Computed values

LDA run on hexagonal RuS2 (P63/mmc) finished: density of states within about 0.2 eV of the Fermi level = 0.899 states/eV per atom, energy relative to the pyrite structure = 548.8 meV/atom
LAK run on orthorhombic Pt3FeMn2 (Pmmm) (remark: not the ground state; doubtful: it includes the strain energy of another functional's geometry) finished: energy of formation = -0.5 eV/atom
PBEsol run on tetragonal AlIn2P3 (I-4m2), using the In2AlAs3 cell parameters finished: calculated smallest direct gap = 0.629 eV
PBEsol run on cubic Cu3AsS4 (P-43m) finished: volume = 17 Å³/atom; vs observed: Cu3AsS4 (Pmn21): volume 18.37 Å³/atom (diffraction)
PBE run on Ti2CO6 (C222) (remark: doubtful) finished: mean electron mass = 1.59 m_e
PBEsol run on eldfellite (FeNaS2O8) finished: energy of formation = -1.6 eV/atom
MACE-MPA-0 (machine-learned potential) run on BaPbGe2O6 (P4/mmm) finished: elastic constant C44 = 129.7 GPa, Poisson's ratio (Hill average) = 0.263, longitudinal speed of sound in a polycrystal = 5.896 km/s, transverse speed of sound in a polycrystal = 3.345 km/s, elastic Debye temperature = 479.4 K
PBE run on TiRuO3 (R3c) (remark: doubtful: it includes the strain energy of another functional's geometry) finished: energy of formation = -2.0 eV/atom
r2SCAN+D4 run on monoclinic GaIn3Se4 (Pm) finished: hole mass (harmonic mean over directions) = 0.200 m_e
PBEsol run on Co3S4 (Fd-3m), +1.5% biaxial strain in the (001) plane finished: density of states within about 0.4 eV of the Fermi level = 0.611 states/eV per atom, energy relative to the unstrained cell = 4.080 meV/atom, mean in-plane stress, positive in tension = 3.226 GPa
SevenNet-0 (machine-learned potential) run on tetragonal Bi2AuTl (P4/mmm) (remark: doubtful: it relaxed to a cell whose proportions differ from the given one's by over 8%; without LO-TO splitting) finished: top optical phonon = 67 cm-1
PBE run on orthorhombic Ge2SSe (Pmm2) (remark: doubtful: the gap is so narrow that the bands may be crossed or inverted) finished: calculated band gap = 0.0 eV; vs observed: Ge2SSe (alloy, Pnma): band gap 1.38 eV (polarised absorption and photoreflectance)
HSE06@PBE run on GeSb2Te4, sheet, in-plane uniaxial ε = -1%, ⊥ shortest lattice translation finished: calculated smallest direct gap = 0.810 eV
PBE run on WTe2, sheet finished: work function = 4.4 eV
SevenNet-0 (machine-learned potential) run on tetragonal Y2Si3P4O3 (P-421m) finished: bulk modulus = 80 GPa
PBEsol run on orthorhombic TaYLa2O7 (Cmmm), at 2.5 gigapascals finished: longest distance from Y to its first shell of neighbours = 2.577 Å, change in volume = -1.745 %
PBEsol run on 2H-SiGe finished: shear modulus (Hill average) = 55.95 GPa, Young's modulus (Hill average) = 136.7 GPa, energy relative to the Cm structure = 21.60 meV/atom, Poisson's ratio (Hill average) = 0.222, Vickers hardness (empirical estimate) = 8.448 GPa
PBE run on wurtzite BN, under uniaxial strain of +2% in the [1-100] direction finished: calculated smallest direct gap = 7.813 eV; vs observed: BN (hexagonal (h-BN), P63/mmc): smallest direct gap 6.4 eV (film, 300 K, photocurrent spectroscopy)
PBEsol run on Cs4HfGeCl12 (R-3m) finished: energy of formation = -1.8 eV/atom
PBEsol+D3 run on orthorhombic Zn4HgSe4Te (Imm2), -1.2% biaxial strain parallel to (001) finished: hole mass (harmonic mean over directions) = 0.169 m_e, energy relative to the unstrained cell = 1.392 meV/atom, mean in-plane stress, positive in tension = -0.749 GPa
MACE-MPA-0+D3(BJ) (machine-learned potential) run on hexagonal GaInSe2 (P-6m2) finished: volume = 27 Å³/atom
PBEsol run on CdZn3O4 (Amm2) finished: bulk modulus = 119 GPa
HSE06@PBE run on hexagonal Ge6SiO8 (P63mc) finished: calculated band gap = 3.6 eV
r2SCAN+D3(BJ) run on trigonal HgCd2Te3 (P3m1) finished: calculated smallest direct gap = 0.411 eV